DFT results

Within r2SCAN+rVV10, the Mn-Fe-Sn compound Mn2FeSn [F-43m] is found to have a V/N of 14.7 Å³ per atom.
Cl4H2LiRb [I222] was studied in revM06, where its V/N equals 22.6 Å³ per atom.
Within r²SCAN, BNi6Sn2 [Fm-3m] is found to have a V/N of 12.0 Å³ per atom.
Within PBEsol, CdKS4SiTl [I222] is found to have a V/N of 23.5 Å³ per atom.
Within PBEsol, platinum germanide (Pt3Ge) [C2/m] is found to have a V/N of 15.1 Å³ per atom.
Within r²SCAN, K4Na2PSb [Amm2] is found to have a V/N of 33.9 Å³ per atom.
Ag2CuPS4 [Aem2] was studied in HSE06, where its V/N equals 20.3 Å³ per atom.
Sr2ZrPbO6 [R3] was studied in HSE06, where its V/N equals 14.2 Å³ per atom.
As4CdGeSiZn [I-4] was studied in LDA, where its V/N equals 22.5 Å³ per atom.
Experiment gives HfPdSi (Pnma) a volume of 16.05 Å³/atom (diffraction). HfPdSi [Pnma] was studied in PBEsol, where its V/N equals 15.8 Å³ per atom.
Within PBEsol, the Ca-Mg-In compound Ca4MgIn3 [R-3m] is found to have a V/N of 27.7 Å³ per atom.
the Y-Ti-Ni compound YTi2Ni9 [R-3m] was studied in HSE06, where its V/N equals 12.6 Å³ per atom.